Simulation summary

Compound, Space group, experiment, Method, Result
TlPb₂Sb, "P4/nmm, tetragonal", -, DFT (r2SCAN), magnetic moment 0.00 μB per atom
BeGeN₂, "P4̄m2, tetragonal", -, "the study of doping limits (r²SCAN, against HSE06's band edges)", p-type doping limit above the valence-band top 1.05 eV; n-type doping limit below the conduction-band bottom 1.21 eV
Sr₂CaCd₃Sb₄, "I4̄2d, tetragonal", -, DFT (r2SCAN), magnetic moment 0.00 μB per atom
LiCa₂In, "Fm3̄m, cubic", -, DFT (PBE), volume 28.9 Å³ per atom
RbScBrCl₂, "Cmcm, orthorhombic", -, "r²SCAN+rVV10, from the optical spectrum", plasma energy of the free electrons 2.14 eV
KTl₂GaF₆, "Fm3̄m, cubic", -, hybrid DFT (HSE06), calculated least direct gap 5.89 eV
ThSbAs, "I4/mmm, tetragonal", -, anisotropic Eliashberg theory in PBEsol, superconducting temperature by anisotropic Eliashberg theory 0.0 K
GeSb₂O₅, "C2/c, monoclinic", -, DFT (PBEsol), formation energy -1.44 eV per atom
BiZnF6, P4/m, -, "r²SCAN+rVV10, from the optical spectrum", plasma energy of the free electrons 2.05 eV
Sb₂Se₂S, "P2₁/m, monoclinic", "Sb2Se2S (alloy, Pnma): band gap = 1.25 eV (nanostructure, optical absorption)", hybrid DFT (HSE06), calculated least direct gap 1.61 eV
ordered Mg₁.₅Hg₁.₅Ag₆Ga, "R32, rhombohedral", -, DFT (r2SCAN), formation energy -0.05 eV per atom
SrAgP, P63/mmc, -, phonons at Γ and the response to a field (r²SCAN), "static permittivity, as AMSET was given it 21.4; polar phonon's effective energy 27 meV"
AgGaGeSe₄, "I4̄, tetragonal", "AgGaGeSe4 (tetragonal, I-42d): density = 5.389 g/cm³ (calculated from X-ray cell)", DFT (r2SCAN), density 5.15 g/cm³; energy above competing phases -3 meV/atom; cohesive energy 3.26 eV/atom
BaSn₂(BO₃)₂, "P3̄, trigonal", -, DFT (r2SCAN), magnetic moment 0.00 μB per atom
ScPtCd, "I4mm, tetragonal", -, DFT (r2SCAN), resistivity at 300 K of a square wire 8 nm wide in r2SCAN 36.5 μΩ cm
PdBi, "P6₃/mmc, hexagonal", -, DFT (r2SCAN), share of sunlight that a flat surface absorbs 26 %; plasmonic quality −ε1/ε2 at 633 nm 0.99; reflectance at 633 nm 73 %; transmittance of daylight through a film 10 nm thick 29 %